Simulation summary

Task: estimate the DFT-PBEsol result for Be2 K1 Li1 P2 (space group C2/m).
Answer: volume per atom 17 A^3/atom

Q: What does PET-MAD-S 1.6 (machine-learned potential) give for Al1 Br1 H1 (space group Immm)?
A: The volume per atom is 23 A^3/atom.

Task: estimate the GFN1-xTB (tight binding) result for Al2 Ga1 P3 (space group P3m1) (-1.2% isotropic strain within the (0001) plane).
Answer: volume per atom 21 A^3/atom

Q: What does CHGNet 0.3.0 (machine-learned potential) give for Al3 In3 N1 P5 (space group P3m1) (uniaxially strained by +1% along [11̄00])?
A: The volume per atom is 22 A^3/atom.

Task: estimate the DFT-r2SCAN result for RbCrTe2 (space group R3m).
Answer: volume per atom 31 A^3/atom

Task: estimate the EAM (force field) result for PtAu3Al8 (space group Pm-3m).
Answer: volume per atom 19 A^3/atom

Q: What does DFT-r2SCAN give for Au1 La1 Se2 (space group Pnnm) (-3% isotropic strain within the (010) plane)?
A: The volume per atom is 28 A^3/atom.

Experimentally, OsO4 (C2) has a volume of 16.43 Å³/atom (diffraction).
Q: What does r2SCAN+D3(BJ) give for OsO₄ (osmium tetroxide) (space group I4̄2m)?
A: The volume per atom is 16 A^3/atom.